Cd₂Mn₃O₈ (C2/m) | r²SCAN+U | mean atomic volume: 11 Å³ per atom; vs measured: volume 11.22 Å³/atom (diffraction)